DFT results

We ran SCAN+rVV10 on the InSbTe2(10-10) surface (space group #166) (t_film = 6.4 Å) and found that its ionization energy is 4.81 eV. When the SrLiP(11-20) surface (space group #187) (t_film = 6.4 Å) is calculated with HISS, the ionization energy is 3.55 eV. When an isolated sheet of NiPtS4 (space group #10) (2L) is calculated with DFT (LDA), the ionization energy is 5.81 eV. We ran rSCAN on an isolated sheet of ZnSnSSe (space group #160) (2L) (remark: doubtful) and found that its ionization energy is 5.42 eV. When the Hg3STe2(100) surface (space group #36) (t_film = 13.4 Å) is calculated with SG4, the ionization energy is 4.98 eV. When an isolated sheet of Bi2S2Te (space group #160) (2L) is calculated with DFT (LDA) (remark: doubtful), the ionization energy is 6.48 eV. We ran rVV10 on an isolated sheet of Hf2S3Se (space group #6) (4L) and found that its ionization energy is 6.12 eV. We ran HSE03 on the (110) surface of Cs2GeBr6 (space group Fm-3m) (7.5 Å film) and found that its ionization energy is 7.03 eV. We ran DFT (LDA) on an isolated sheet of In2SeS (space group #186) (2L) and found that its ionization energy is 5.85 eV. When the AlZnAsSe(11-20) surface (space group #160) (t_film = 4.0 Å) is calculated with DFT-PBEsol, the ionization energy is 5.76 eV. When the Na2FrP(100) surface (space group #59) (t_film = 7.4 Å) is calculated with DFT-HSE06, the ionization energy is 2.82 eV. When the Al4GaN5(100) surface (space group #82) (t_film = 3.5 Å) is calculated with DFT-r2SCAN, the ionization energy is 5.68 eV. Measurements on CaSnO3 (Pnma) find an ionisation energy of 8.207 eV (film, 17 nm, in situ UPS). We ran r2SCAN+rVV10+SOC on the ilmenite-type calcium stannate(10-11) surface (t_film = 13.6 Å) and found that its ionization energy is 5.25 eV. When the (010) surface of BaWN3 (space group C2/m) (7.7 Å film) is calculated with DFT-HSE06, the ionization energy is 3.29 eV. We ran HLE17 on the CsHO(100) surface (space group #62) (t_film = 11.0 Å) and found that its ionization energy is 4.67 eV. When AgCl (Fm-3m) is measured, the ionisation energy is 6 eV (photoemission threshold). When the (100) surface plane of silver chloride (AgCl) (space group #136) (t_film = 14.1 Å) is calculated with HSE12, the ionization energy is 7.13 eV.